Computed values

When 2H-niobium disulfide in #194 (-2.4% equibiaxial strain in (0001)) is calculated with rVV10 (remark: without LO-TO splitting), the highest-frequency Γ mode without LO–TO splitting is 407 cm-1. In the lab, unstrained NbS2 (3-layer polytype, R3m) shows a highest zone-centre phonon of 450 cm⁻¹ (Raman spectroscopy).
When B2PAs in P-4m2 (at 8 GPa) is calculated with r²SCAN, the frequency of the lowest Γ-point optical mode (negative values denote imaginary frequencies) is 260.2 cm-1, the ⟨ε∞⟩ is 9.010 and the long-wavelength index of refraction (isotropic average) is 3.002.
When ordered W0.5Mo0.5Rh in #123 is calculated with PBEsol+DMFT, the maximum PM-phase persistent d-shell moment is 0.054 μB, the largest instantaneous d-shell moment m_inst is 1.777 μB and the quasi-particle mass in units of the bare band mass is 1.093.
We ran r²SCAN on Al4YLi in #164 and found that its atomic volume is 19.2 Å^3/atom.
We ran Tersoff (force field) on ordered Ge0.25Si0.75 in #156 (-2.4% equibiaxial strain in (0001)) and found that its atomic volume is 19.9 Å^3/atom.
When K2S2O5 in #11 (-2.25% equibiaxial strain in (001)) is calculated with HSE, the longest K bond length in the first coordination shell is 3.145 angstrom and the εzz (z normal to the (001) plane) is 4.039 %.
We ran GGA-PBEsol on Ga2AlPAs2 in Imm2 and found that its hole conductivity effective mass (directional harmonic mean) is 0.174 m_0, its polycrystalline shear modulus in the Voigt-Reuss-Hill approximation is 44.24 GPa, its VRH-averaged elastic modulus E is 110.9 GPa, its ν (Hill average) is 0.254 and its Vickers hardness (empirical model) is 6.680 GPa.
We ran optB88-vdW on ZrSrGe2O7 in #5 and found that its average electron effective mass is 0.48 m_0.
When CuSrO6I in #149 (uniaxial strain ε = +0.75% along [1-100]) is calculated with r²SCAN (remark: without LO-TO splitting), the highest-frequency Γ mode without LO–TO splitting is 704 cm-1.
We ran GGA-PBEsol on Sc3P2Se in #71 and found that its bulk elastic modulus is 100 GPa.
We ran GGA-PBEsol on Zn2Li2AsP in #8 and found that its atomic volume is 15.5 Å^3/atom.
When Co4MoTi5 in #123 (biaxially strained by +1.5% in the (110) plane, cell otherwise fixed) is calculated with GGA-PBEsol, the frequency of the lowest Γ-point optical mode (negative values denote imaginary frequencies) is 57.69 cm-1.
When WNb3S8 in #166 is calculated with rVV10 (remark: doubtful: the cell and its end members may not have kept one structure), the mixing energy relative to NbS2 and WS2 in the R-3m structure is 5.724 meV atom⁻¹.
We ran GGA-PBEsol on PbAg2MgS4 in #111 and found that its DOS near EF (about ±0.2 eV) is 0.232 states/eV per atom, its polycrystalline shear modulus in the Voigt-Reuss-Hill approximation is 13.42 GPa, its VRH-averaged elastic modulus E is 37.37 GPa, its elastic stiffness constant C11 is 67.47 GPa, its elastic stiffness constant C12 is 52.85 GPa and its elastic stiffness constant C13 is 53.26 GPa.
We ran HSE on Al3NiHf2 in #166 (remark: doubtful: it includes the strain energy of another functional's geometry) and found that its heat of formation is -0.56 eV per atom.
When Zr4Sn3HfN2 in #69 is calculated with r2SCAN+SOC, the DOS near EF (about ±0.2 eV) is 0.668 states/eV per atom.